We ran vdW-DF3-opt2 on B₂NP (P4̄m2, No. 115) (at 8 GPa) and found that its lowest ω_opt(Γ) (< 0 if imaginary) is 407.2 1/cm. When double perovskite MgLa₂GeO₆ is calculated with HSE06, the lowest ω_opt(Γ) (< 0 if imaginary) is 34.93 1/cm. When PdPtAgZn (I4/mmm, No. 139) is calculated with HSE06, the lowest ω_opt(Γ) (< 0 if imaginary) is 87.91 1/cm. We ran r2SCAN on Si2SnGe (Cc) (+2% uniaxial strain along [001], other dimensions held) and found that its lowest ω_opt(Γ) (< 0 if imaginary) is 81.06 1/cm. We ran PET-OMAD-S (machine-learned potential) on Ca3PtAl3Sn2 (P-62m) and found that its lowest ω_opt(Γ) (< 0 if imaginary) is 80.87 1/cm. When Al₂Cu₂S₂TeSe (Cm, No. 8) is calculated with PBEsol, the lowest ω_opt(Γ) (< 0 if imaginary) is 25.51 1/cm. We ran r2SCAN on half-Heusler TiCoSb (-2% uniaxial strain along [110]) and found that its lowest ω_opt(Γ) (< 0 if imaginary) is 234.6 1/cm, its isotropic average of the lattice thermal conductivity tensor at 300 K is 25.98 W/m-K and its average κL at 300 K (isotopically pure) is 26.71 W/m-K. When unstrained TiCoSb (F-43m) is measured, the thermal conductivity is 25 W/(m K) (300 K). We ran r2SCAN on Zr₂P₂O (C2/m, No. 12) (-1% biaxial strain in the (100) plane) and found that its lowest ω_opt(Γ) (< 0 if imaginary) is 103.8 1/cm. When Ba₃La (P6̄m2, No. 187) (on the lattice of Ba3Sr) is calculated with HISS, the lowest ω_opt(Γ) (< 0 if imaginary) is 18.11 1/cm. When Cd₂Pb₂S₃Se (Pmm2, No. 25) is calculated with PBEsol, the lowest ω_opt(Γ) (< 0 if imaginary) is -39.88 1/cm. When 6H-SiC (P6₃mc, No. 186) (+1.6% biaxial strain in the (0001) plane) is calculated with r2SCAN, the lowest ω_opt(Γ) (< 0 if imaginary) is 147.1 1/cm, the isotropic average of the lattice thermal conductivity tensor at 300 K is 280.3 W/m-K, the basal-plane (⊥ c) lattice thermal conductivity at T = 300 K is 315.7 W/m-K, the κL along the c axis at 300 K is 209.6 W/m-K and the average κL at 300 K (isotopically pure) is 310.7 W/m-K. As measured, unstrained SiC (6H, P63mc) has a thermal conductivity of 4.9 W/(cm K) (300 K), a thermal conductivity of 4.9 W/(cm K) (in the basal plane, 298 K) and a thermal conductivity of 273 W/(m K) (single crystal, along c, 300 K, semi-insulating). When MgMnNi₄Au₂N₂ (I4/mmm, No. 139) (-2% biaxial strain in the (100) plane) is calculated with MACE-MPA-0 (machine-learned potential) (remark: not the ground state), the lowest ω_opt(Γ) (< 0 if imaginary) is 57.04 1/cm. We ran r2SCAN+D3(BJ)-ATM on MgBi₂HfO₆ (R3, No. 146) and found that its lowest ω_opt(Γ) (< 0 if imaginary) is 72.86 1/cm, its average high-frequency dielectric constant is 5.227, its mean long-wavelength refractive index is 2.286 and its signed birefringence (nε − nω) is -0.056. We ran PBEsol on HgAl2 (Fm-3m) and found that its lowest ω_opt(Γ) (< 0 if imaginary) is 201.6 1/cm. When HfSi₂GeO₈ (Cmm2, No. 35) is calculated with PBEsol (remark: doubtful: two programs disagree under PBEsol), the lowest ω_opt(Γ) (< 0 if imaginary) is 50.02 1/cm. When MgZn₂O₃ (P3m1, No. 156) is calculated with PBEsol, the lowest ω_opt(Γ) (< 0 if imaginary) is 77.02 1/cm. We ran PBEsol on Mg₄GeTe₃S₂ (Cm, No. 8) (on the lattice of Mg4GeSe3S2) and found that its lowest ω_opt(Γ) (< 0 if imaginary) is 55.56 1/cm. When InGa2Sn (Fm-3m) is calculated with HSE06, the lowest ω_opt(Γ) (< 0 if imaginary) is 75.47 1/cm. When V₂O (P3̄m1, No. 164) (on the lattice of Ti2O) is calculated with LDA, the lowest ω_opt(Γ) (< 0 if imaginary) is -47.99 1/cm. We ran PET-OMAD-S (machine-learned potential) on RbAuI₂ (P6₃/mmc, No. 194) and found that its lowest ω_opt(Γ) (< 0 if imaginary) is 16.38 1/cm. We ran PBEsol on V₅Ag (Cmmm, No. 65) and found that its lowest ω_opt(Γ) (< 0 if imaginary) is 116.6 1/cm. When BeZn₄S₄Te (R3m, No. 160) (-3.6% uniaxial strain along [11-20], other dimensions held) is calculated with PBEsol, the lowest ω_opt(Γ) (< 0 if imaginary) is 31.73 1/cm. When NaPbIrH6 (F-43m) is calculated with PBEsol, the lowest ω_opt(Γ) (< 0 if imaginary) is 66.50 1/cm, the average high-frequency dielectric constant is 5.786, the mean long-wavelength refractive index is 2.405 and the signed birefringence (nε − nω) is 0.000. We ran PBEsol on MoTi2SiC4 (P3m1) and found that its lowest ω_opt(Γ) (< 0 if imaginary) is 90.10 1/cm. We ran r2SCAN on GaAg₃ (Pm3̄m, No. 221) and found that its lowest ω_opt(Γ) (< 0 if imaginary) is 84.68 1/cm. When BaY₂Se₃ (P3̄m1, No. 164) (on the lattice of BaLa2Se3) is calculated with PBEsol, the lowest ω_opt(Γ) (< 0 if imaginary) is 63.67 1/cm. When HfTiMoCu (F-43m) is calculated with HSE06, the lowest ω_opt(Γ) (< 0 if imaginary) is 164.5 1/cm. We ran MACE-MPA-0 (machine-learned potential) on In₃Al₂P₂As₃ (Imm2, No. 44) (+1.5% shear strain between [100] and [001]) and found that its lowest ω_opt(Γ) (< 0 if imaginary) is 50.40 1/cm. When Ag₃AsS₂Te₂ (C2, No. 5) (on the lattice of Ag3SbS2Te2) is calculated with MACE-MPA-0 (machine-learned potential), the lowest ω_opt(Γ) (< 0 if imaginary) is 29.37 1/cm. We ran CHGNet 0.3.0 (machine-learned potential) on CuInTe2 (I-42d) (+3.6% shear strain between [110] and [001]) and found that its lowest ω_opt(Γ) (< 0 if imaginary) is 18.98 1/cm. When Cd4BeTe5 (R3m) (+2% uniaxial strain along [0001]) is calculated with PBEsol, the lowest ω_opt(Γ) (< 0 if imaginary) is 22.28 1/cm. When Li₂SrI₄ (C2/m, No. 12) (on the lattice of Li2CaI4) is calculated with LC-ωPBE, the lowest ω_opt(Γ) (< 0 if imaginary) is 26.39 1/cm.